First-principles data

PET-OMat-S (machine-learned potential) predicts that RbCs3BrICl2 (space group P4/mmm) has a single-crystal elastic constant C44 of 3.43 GPa.

PET-OMat-S (machine-learned potential) predicts that RhCo3Ni4Al8 (space group P4/mmm) has a single-crystal elastic constant C44 of 121.9 GPa, a polycrystalline Poisson's ratio ν (Hill average) of 0.314, a longitudinal sound speed in the polycrystalline material of 6.428 km/s, a shear sound speed (polycrystalline) of 3.349 km/s and an elastic Debye temperature θD of 486.1 K.

PET-MAD-S 1.6 (machine-learned potential) gives rutile HfO2 a single-crystal elastic constant C44 of 109.2 GPa, a polycrystalline Poisson's ratio ν (Hill average) of 0.291, a longitudinal sound speed in the polycrystalline material of 6.293 km/s, a shear sound speed (polycrystalline) of 3.419 km/s and an elastic Debye temperature θD of 488.9 K. Measurements on HfO2 (P21/c) find a Debye temperature of 484 K (polycrystal, from elastic constants, from sonic-resonance elastic moduli). Measurements on HfO2 (phase not stated) find a Poisson's ratio of 0.2.

PET-OMat-S (machine-learned potential) predicts that Ge2Si3C3Sn2 (space group R3m) has a single-crystal elastic constant C44 of 52.91 GPa.

Stillinger-Weber (force field) predicts that CdZn5S4Se2 (space group P3m1) has a single-crystal elastic constant C44 of 30.86 GPa, a polycrystalline Poisson's ratio ν (Hill average) of 0.317, a longitudinal sound speed in the polycrystalline material of 5.198 km/s, a shear sound speed (polycrystalline) of 2.693 km/s and an elastic Debye temperature θD of 322.2 K.

MACE-MPA-0 (machine-learned potential) gives MgCdZn2Te4 (space group P-4m2) a single-crystal elastic constant C44 of 20.96 GPa, a polycrystalline Poisson's ratio ν (Hill average) of 0.329, a longitudinal sound speed in the polycrystalline material of 3.466 km/s, a shear sound speed (polycrystalline) of 1.750 km/s and an elastic Debye temperature θD of 182.7 K.

PET-MAD-S 1.6+D3(BJ) (machine-learned potential) predicts that Al5N4As (space group I-4) has a single-crystal elastic constant C44 of 144.8 GPa, a polycrystalline Poisson's ratio ν (Hill average) of 0.253, a theoretical Vickers hardness (Hv, empirical model) of 15.20 GPa, a longitudinal sound speed in the polycrystalline material of 9.174 km/s, a shear sound speed (polycrystalline) of 5.275 km/s and an elastic Debye temperature θD of 757.6 K.

EAM (force field) predicts that Fe2Co5Pd3 (space group P3m1) has a single-crystal elastic constant C44 of 51.54 GPa, a polycrystalline Poisson's ratio ν (Hill average) of 0.355, a longitudinal sound speed in the polycrystalline material of 5.011 km/s, a shear sound speed (polycrystalline) of 2.374 km/s and an elastic Debye temperature θD of 342.6 K.

PET-MAD-S 1.6 (machine-learned potential) gives Al3As2Sb (space group P3m1) a single-crystal elastic constant C44 of 31.49 GPa, a polycrystalline Poisson's ratio ν (Hill average) of 0.262, a theoretical Vickers hardness (Hv, empirical model) of 5.214 GPa, a longitudinal sound speed in the polycrystalline material of 5.238 km/s, a shear sound speed (polycrystalline) of 2.977 km/s and an elastic Debye temperature θD of 336.8 K.

LDA+U gives Cd2HgTe3 (space group I-4m2) a single-crystal elastic constant C44 of 20.90 GPa, a polycrystalline Poisson's ratio ν (Hill average) of 0.356, a longitudinal sound speed in the polycrystalline material of 3.132 km/s, a shear sound speed (polycrystalline) of 1.481 km/s and an elastic Debye temperature θD of 154.2 K.

LDA gives rhombohedral NaAsF6 (space group R-3) (remark: doubtful: the cell is unstable against strain in DFT) a single-crystal elastic constant C44 of 20.13 GPa, a polycrystalline Poisson's ratio ν (Hill average) of 0.346, a longitudinal sound speed in the polycrystalline material of 3.888 km/s, a shear sound speed (polycrystalline) of 1.888 km/s and an elastic Debye temperature θD of 283.0 K.

PET-OMAD-S (machine-learned potential) gives TaAs (space group I41md) a single-crystal elastic constant C44 of 89.40 GPa.

PET-OMat-S (machine-learned potential) gives Ni4Cu5Sn3 (space group P3m1) a single-crystal elastic constant C44 of 27.26 GPa.

PET-MAD-S 1.6+D3(BJ) (machine-learned potential) predicts that AuCl (space group P42/ncm) has a single-crystal elastic constant C44 of 4.25 GPa and a polycrystalline Poisson's ratio ν (Hill average) of 0.375.

PET-OMat-S (machine-learned potential) gives Mg3Cu3S5Se (space group P3m1) a single-crystal elastic constant C44 of 7.62 GPa, a polycrystalline Poisson's ratio ν (Hill average) of 0.402, a longitudinal sound speed in the polycrystalline material of 4.884 km/s, a shear sound speed (polycrystalline) of 1.974 km/s and an elastic Debye temperature θD of 241.4 K.

PET-OMat-S (machine-learned potential) predicts that TaSi4C5 (space group R3m) has a single-crystal elastic constant C44 of 71.98 GPa, a polycrystalline Poisson's ratio ν (Hill average) of 0.254, a longitudinal sound speed in the polycrystalline material of 8.297 km/s, a shear sound speed (polycrystalline) of 4.763 km/s and an elastic Debye temperature θD of 703.1 K.

PBEsol gives spinel MgV2O4 (space group Fd-3m) (remark: not the ground state) a single-crystal elastic constant C44 of 70.88 GPa, a highest spin moment of any atom of 1.396 Bohr magnetons, a polycrystalline Poisson's ratio ν (Hill average) of 0.369, a longitudinal sound speed in the polycrystalline material of 7.435 km/s, a shear sound speed (polycrystalline) of 3.386 km/s and an elastic Debye temperature θD of 521.1 K. As measured, it has an ordered moment of 0.47 μB (for V, the component along c, at a low temperature, by neutron diffraction, on a single crystal).

EAM (force field) predicts that FeCo2PtNi4 (space group P-4m2) has a single-crystal elastic constant C44 of 110.1 GPa, a polycrystalline Poisson's ratio ν (Hill average) of 0.342, a longitudinal sound speed in the polycrystalline material of 4.904 km/s, a shear sound speed (polycrystalline) of 2.404 km/s and an elastic Debye temperature θD of 358.3 K.

PET-MAD-S 1.6+D3(BJ) (machine-learned potential) predicts that GaIn2SbAs2 (space group I-4m2) has a single-crystal elastic constant C44 of 35.39 GPa, a polycrystalline Poisson's ratio ν (Hill average) of 0.287, a theoretical Vickers hardness (Hv, empirical model) of 4.100 GPa, a longitudinal sound speed in the polycrystalline material of 4.016 km/s, a shear sound speed (polycrystalline) of 2.195 km/s and an elastic Debye temperature θD of 239.9 K.

PET-OMat-S (machine-learned potential) gives CuAu-I-type Ga2AsSb (at the lattice parameters of Ga2PSb) a single-crystal elastic constant C44 of 42.96 GPa.

PBE gives In2GaAs3 (space group P3m1) a single-crystal elastic constant C44 of 25.19 GPa, a polycrystalline Poisson's ratio ν (Hill average) of 0.268, a theoretical Vickers hardness (Hv, empirical model) of 4.243 GPa, a longitudinal sound speed in the polycrystalline material of 4.114 km/s, a shear sound speed (polycrystalline) of 2.316 km/s and an elastic Debye temperature θD of 253.6 K.

PET-OMat-S (machine-learned potential) gives Pd2In2Bi (space group P3m1) a single-crystal elastic constant C44 of 22.06 GPa, a polycrystalline Poisson's ratio ν (Hill average) of 0.384, a longitudinal sound speed in the polycrystalline material of 3.250 km/s, a shear sound speed (polycrystalline) of 1.409 km/s and an elastic Debye temperature θD of 168.1 K.

rev-vdW-DF2 gives K (space group Im-3m) a single-crystal elastic constant C44 of 2.64 GPa and a polycrystalline Poisson's ratio ν (Hill average) of 0.388. Experimentally, it has a C44 of 1.88 GPa (bcc, single crystal, 295 K, adiabatic) and a Poisson's ratio of 0.35 (bcc).

PET-OMAD-S (machine-learned potential) gives Li2TiMoO6 (space group R3) a single-crystal elastic constant C44 of 41.09 GPa, a polycrystalline Poisson's ratio ν (Hill average) of 0.282, a longitudinal sound speed in the polycrystalline material of 6.552 km/s, a shear sound speed (polycrystalline) of 3.611 km/s and an elastic Debye temperature θD of 557.1 K.

PET-MAD-S 1.6 (machine-learned potential) predicts that In2PAs (space group R3m) has a single-crystal elastic constant C44 of 23.04 GPa, a polycrystalline Poisson's ratio ν (Hill average) of 0.309, a theoretical Vickers hardness (Hv, empirical model) of 3.986 GPa, a longitudinal sound speed in the polycrystalline material of 4.303 km/s, a shear sound speed (polycrystalline) of 2.264 km/s and an elastic Debye temperature θD of 251.1 K.

SevenNet-0 (machine-learned potential) gives Mg2Cu3O5 (space group I-4m2) a single-crystal elastic constant C44 of 30.48 GPa, a polycrystalline Poisson's ratio ν (Hill average) of 0.413, a longitudinal sound speed in the polycrystalline material of 5.413 km/s, a shear sound speed (polycrystalline) of 2.087 km/s and an elastic Debye temperature θD of 309.2 K.

PET-OMat-S (machine-learned potential) gives TaNbCN (space group P3m1) a single-crystal elastic constant C44 of 152.7 GPa.

MACE-MPA-0 (machine-learned potential) predicts that GdLiAl3 (space group I4mm) has a single-crystal elastic constant C44 of 46.26 GPa, a polycrystalline Poisson's ratio ν (Hill average) of 0.257, a longitudinal sound speed in the polycrystalline material of 5.152 km/s, a shear sound speed (polycrystalline) of 2.946 km/s and an elastic Debye temperature θD of 362.9 K.

MACE-MPA-0 (machine-learned potential) gives Ti2Ru2AsP (space group P-6) a single-crystal elastic constant C44 of 73.54 GPa.

PET-OMat-S (machine-learned potential) gives RuCoNiSi6 (space group I4mm) a single-crystal elastic constant C44 of 65.87 GPa, a polycrystalline Poisson's ratio ν (Hill average) of 0.362, a longitudinal sound speed in the polycrystalline material of 6.367 km/s, a shear sound speed (polycrystalline) of 2.962 km/s and an elastic Debye temperature θD of 414.2 K.

PET-OMat-S (machine-learned potential) predicts that VNbN (space group P3m1) has a single-crystal elastic constant C44 of 64.45 GPa, a polycrystalline Poisson's ratio ν (Hill average) of 0.327, a longitudinal sound speed in the polycrystalline material of 6.951 km/s, a shear sound speed (polycrystalline) of 3.524 km/s and an elastic Debye temperature θD of 509.0 K.

PET-OMAD-S (machine-learned potential) gives SiGe (space group P3m1) a single-crystal elastic constant C44 of 39.58 GPa, a polycrystalline Poisson's ratio ν (Hill average) of 0.246, a theoretical Vickers hardness (Hv, empirical model) of 6.998 GPa, a longitudinal sound speed in the polycrystalline material of 5.915 km/s, a shear sound speed (polycrystalline) of 3.432 km/s and an elastic Debye temperature θD of 409.3 K.